Simulation summary

DFT (PBEsol) predicts that cubic perovskite BaRuO3 (Pm-3m) has a DOS at the Fermi level of 0.662 states/eV per atom, a near-EF spin polarization of 4.24 % and a largest atomic spin magnetic moment of 0.589 μ_B. WC predicts that intermetallic Mn2CoPt (P4/mmm) has a net magnetization of 2.25 μB per atom. PBE+D3(BJ) predicts that ordered MoS0.5Se1.5 (P-3m1) has a Voigt–Reuss–Hill shear modulus of 42.12 GPa, a Young's modulus (Voigt–Reuss–Hill average) of 101.3 GPa, an elastic constant C11 of 196.1 GPa, an elastic constant C12 of 43.74 GPa and an elastic constant C13 of 12.50 GPa. HSE06 hybrid DFT gives ZrSn2SSe5 (P3m1) a theoretical energy band gap of 1.10 eV. DFT (PBE) predicts that CuFeRh2F12 (copper iron rhodium fluoride) (P-1) has a formation energy of -1.68 eV atom⁻¹. PBE+D3 predicts that ordered Cd0.25Zn0.75Se (P3m1) has an elastic constant C33 of 112.6 GPa, an elastic constant C44 of 17.04 GPa, a Poisson's ratio (Hill) of 0.355, a polycrystalline longitudinal sound velocity of 4.124 km s⁻¹, a S-wave velocity of the polycrystalline material of 1.956 km s⁻¹ and a θD from elastic constants of 225.2 K. DFT-LDA gives intermetallic LiCu2 (P6/mmm) a theoretical energy band gap of 0.00 eV. EAM (force field) gives Mo3Co (P4/mmm) a bulk elastic modulus of 200 GPa. r2SCAN meta-GGA predicts that h-BN (+3% biaxial strain parallel to (0001), zero out-of-plane strain) (remark: doubtful) has a direction-averaged hole mass mh (harmonic mean) of 1.145 m0. GW (G0W0 from PBE) gives Si2CO6 (C2) a theoretical energy band gap of 8.90 eV. DFT (PBE) predicts that FeCo2Te4 (iron cobalt telluride) (C2/m) (P = 2.5 GPa) has a unit cell dimension a of 12.34 Å, a b of 3.839 Å, a lattice constant c of 6.596 Å, a calculated density of 8.440 g/cc, a ⟨dNN⟩ of 2.541 Å and a min. Te–1NN distance of 2.518 Å. PET-OMat-S (machine-learned potential) predicts that ordered Hf0.8Ti0.2B (Immm) (remark: without LO-TO splitting) has a highest optical phonon frequency at Γ of 563 cm⁻¹. PBE+D3(BJ) gives kochkarite (PbBi4Te7) (+1.5% isotropic strain within the (0001) plane) an out-of-plane strain ε⊥ for the (0001) orientation of -1.637 %. r2SCAN meta-GGA gives TaNbV2O10 (tantalum niobium vanadium oxide) (Pm) (remark: doubtful) an effective mass of electrons of 1.61 m0. DFT-LDA gives MgSbF5 (P21/c) (-0.8% isotropic strain within the (010) plane) a direction-averaged hole mass mh (harmonic mean) of 4.114 m0, a strain-induced change in total energy of 0.374 meV per atom and a direction-averaged in-plane stress σip (positive for tension) of -0.571 GPa. DFT-LDA gives Fe3SSe2 (P63/mmc) a theoretical energy band gap of 0.00 eV. revPBE gives LaMn2Si2 (I4/mmm) (+1.5% biaxial strain in the (001) plane) a net magnetization of 0.71 μB per atom. Measurements on unstrained LaMn2Si2 (ThCr2Si2 type, I4/mmm) find a saturation moment per atom of 0.616 μB (powder, 4.2 K, at 20 kOe, Faraday method). DFT-LDA gives NdIr3B2 (P6/mmm) (+2.4% uniaxial strain along [11-20]) a net magnetization of 0.55 μB per atom. DFT (PBEsol) gives BaSi2 (barium silicide) (P6/mmm) (P = 2 GPa) (remark: without LO-TO splitting) a highest optical phonon frequency at Γ of 458 cm⁻¹. In experiments on BaSi2 (orthorhombic, Pnma), the highest zone-centre phonon is 486 cm⁻¹ (film, Raman microscopy). rev-vdW-DF2 gives ordered RuGe0.5Si0.5 (P21) (+1.5% biaxial strain parallel to (001), zero out-of-plane strain) (remark: doubtful: the gap is so narrow that the bands may be crossed or inverted) a theoretical minimum direct energy gap of 0.263 eV. When unstrained RuGe0.5Si0.5 (alloy, P213) is measured, the band gap is 0.2 eV (electrical transport). DFT (PBE) gives TaNbO5 (Pm) a volume of 14.1 Å³/atom. r2SCAN+D3(BJ) predicts that ordered Nb0.5Ta0.5O2 (Cmmm) has a DOS near EF (about ±0.2 eV) of 0.475 states/eV per atom. r2SCAN+rVV10 predicts that CrNbN2 (chromium niobium nitride) (P-6m2) (spin-unpolarized) has a DOS near EF (about ±0.4 eV) of 0.641 states/eV per atom and an energy relative to the FM-initialized state of 86.23 meV per Cr atom. optB88-vdW gives IrNiGe (Pmn21) a formation energy of -0.12 eV atom⁻¹. DFT (PBEsol) gives B35 FeGe ([0001], [1-100] shear strain component = +3.6%) a ⟨dNN⟩ of 2.415 Å, a min. Fe–1NN distance of 2.400 Å and a maximum distance from Fe to its first-shell neighbors of 2.483 Å. DFT (PBEsol) gives ordered Si0.5Ge0.5 (R-3m) a Voigt–Reuss–Hill shear modulus of 56.02 GPa, a Young's modulus (Voigt–Reuss–Hill average) of 136.6 GPa, an elastic constant C11 of 163.5 GPa, an elastic constant C12 of 44.76 GPa and an elastic constant C13 of 35.45 GPa. r2SCAN+rVV10 predicts that ordered Si0.5Sn0.5 (Pm-3m) has a Fermi velocity averaged over the Fermi surface of 14.25 10⁵ m/s and an energy relative to the Cm phase of 494.0 meV per atom. PET-OMat-S (machine-learned potential) gives AlN (aluminum nitride) (P-6m2) a volume of 8.9 Å³/atom. When AlN (P63mc) is measured, the volume is 10.43 Å³/atom (diffraction). DFT-LDA gives Pb2HfTiO6 (lead hafnium titanium oxide) (Pmm2) (+1.6% isotropic strain within the (001) plane) a theoretical minimum direct energy gap of 2.348 eV. AM05 predicts that HfVW2Si4 (hafnium vanadium tungsten silicide) (Pmm2) (remark: doubtful: it includes the strain energy of another functional's geometry) has a formation energy of -0.27 eV atom⁻¹. DFT (PBEsol) gives KY2CuS4 (Cmcm) (-0.5% biaxial strain in the (001) plane) a volume of 21.8 Å³/atom. As measured, unstrained KY2CuS4 (Cmcm) has a volume of 22.50 Å³/atom (diffraction). DFT (PBEsol) gives CrNb3S6 (chromium niobium sulfide) (P6322) (+1.5% biaxial strain parallel to (10-10), zero out-of-plane strain) (remark: doubtful) a DOS near EF (about ±0.4 eV) of 0.260 states/eV per atom and a strain-induced change in total energy of 5.119 meV per atom.